Computed values

According to Boltzmann equation in r2SCAN+rVV10, CdCu₂PbSTe₃ (Cm) has a ratio of coherence conductivity κ_c to total lattice thermal conductivity κ_L at 300 K (BTE with the r2SCAN functional) of 2.70 % and a mode-averaged phonon linewidth normalized by frequency at 300 K in r2SCAN with van der Waals corrections of 2.4 %.

Experimentally, BiO4V (C2/c) has a thermal conductivity of 1.74 W/(m K) (polycrystal, 96% dense, 295 K, laser flash diffusivity with DSC heat capacity). According to Boltzmann equation in r2SCAN, tetragonal scheelite BiO₄V has a ratio of coherence conductivity κ_c to total lattice thermal conductivity κ_L at 300 K (BTE with the r2SCAN functional) of 39.30 %, a κ_ph anisotropy (most conductive over least conductive direction) at T = 300 K in r2SCAN of 1.31, a lowest directional κ_L at 300 K (r2SCAN) of 1.35 W/(m·K), a r2SCAN average phonon linewidth-to-frequency ratio at 300 K of 6.6 % and a r2SCAN BTE lattice thermal conductivity at 300 K, averaged over x, y and z of 1.63 W/(m·K).